First-principles data

| formula | symmetry | method | result | expt. |
|---|---|---|---|---|
| Sn3Os2ReZr3 | #189 | r²SCAN | net moment 0.00 μB/atom | - |
| Au2SrSi2 | #139 | r²SCAN | volume 19.9 Å³/atom | volume 19.36 Å³/atom (diffraction) |
| Pb2CaBr6 | #189 | HSE | computed least direct gap 3.41 eV | - |
| MgCaGe | #62 | r2SCAN+rVV10 | density 3.31 g/cm³; energy above competing phases -94 meV/atom; cohesive energy 3.37 eV/atom | - |
| V2Y3N6 | #139 | GGA-PBEsol | energy of formation -1.50 eV/atom | - |
| Ga3CuLa | #107 | GGA-PBEsol | logarithmic mean energy of the phonons that couple 12.9 meV; London penetration depth without defects 50 nm; coherence length without defects 6193 nm; product of λ and the phonons' mean square energy 87 meV² | - |
| Ir3Zr3Hf2N | #193 | r²SCAN | mean linear thermal expansion at 300 K in the full quasi-harmonic approximation by r2SCAN 10.1 10⁻⁶/K; share of the other modes' expansion at 300 K that stiffening modes cancel, by r2SCAN 0.0 % | - |
| KPb2SbTe4 | C2/m | a learned potential, harmonic, on a structure that the potential relaxed and DFT didn't | lowest optical phonon at Γ (negative if imaginary) by a learned potential 24 cm⁻¹; highest phonon at Γ without the LO shift by a learned potential 146 cm⁻¹; lowest phonon among the waves that double the cell (negative if imaginary) by a learned potential 17 cm⁻¹; most imaginary phonon (negative, or 0 if there is none) by a learned potential 0 cm⁻¹; top of the phonon spectrum by a learned potential 155 cm⁻¹; mean phonon frequency by a learned potential 81 cm⁻¹ | - |
| RhBO3 | #182 | G₀W₀@r2SCAN | least direct gap by G0W0 from r2SCAN 2.53 eV; excess of the least direct gap over the band gap by G0W0 from r2SCAN 0.01 eV | - |
| MoNbCsO6 | #46 | r2SCAN, of the electrons alone, at long wavelengths | refractive index 2.171; birefringence 0.111 | - |
| TlKF2 | #225 | r²SCAN | energy of formation -2.29 eV/atom | - |
| YSeCl | #59 | r2SCAN+rVV10 | mean hole mass within the layers 0.51 mₑ | - |